Compound  Symmetry  System  experiment  Theory  Remark  Result
LaC2 (lanthanum carbide)  C2/c  -  -  PBEsol  -  mean distance from the La site to its 10 nearest neighbours 2.805 Å
Rb2MnFeC6N6  Fm-3m  -  -  SevenNet-0 (machine-learned potential)  -  bulk modulus 77 GPa
CrSi2 (chromium disilicide)  P4/mmm  -  CrSi2 (P6222): shear modulus = 153.3 GPa (single crystal), Young's modulus = 347 GPa  PBEsol  not the ground state  spin polarisation near the Fermi level -27.23 %; largest spin moment on one atom 1.425 μB; shear modulus (Hill average) 84.43 GPa; Young's modulus (Hill average) 215.3 GPa; elastic constant C11 223.1 GPa; elastic constant C12 113.0 GPa
C12H14Cl2N2O8  P-1  under 3 GPa  -  HISS  -  computed band gap 5.20 eV
C10H6Te2  P-1  (001)-plane biaxial strain: -1.2%  -  r²SCAN+D3(BJ)  -  hole mass (harmonic mean over directions) 1.586 m_e; energy relative to the unstrained cell 0.271 meV/atom; mean in-plane stress, positive in tension -0.314 GPa
Sn2Ge3Se3Te2  R-3m  -  -  PET-MAD-S 1.6 (machine-learned potential)  -  lowest optical phonon at the zone centre (negative if imaginary) -88.92 cm⁻¹
V3B2  P4/mbm  +1.6% (001) biaxial strain, out-of-plane dimension fixed  -  vdW-DF-cx  -  reflectance at 589 nm 53.90 %; refractive index at 589 nm 3.828; extinction coefficient at 589 nm 3.147; refractive index at 193 nm 1.512; extinction coefficient at 193 nm 2.265
2H-carborundum  P6_3mc  initial structure: wurtzite  electronic permittivity = 6.51 (2H, in the basal plane), refractive index = 2.6686 (2H, at 500 nm); SiC (α (4H or 6H)): size of the birefringence = 0.043 (single crystal, at 589 nm)  PBEsol  -  lowest optical phonon at the zone centre (negative if imaginary) 253.3 cm⁻¹; mean electronic relative permittivity 7.144; long-wavelength refractive index (mean over directions) 2.673; birefringence (extraordinary less ordinary index) 0.070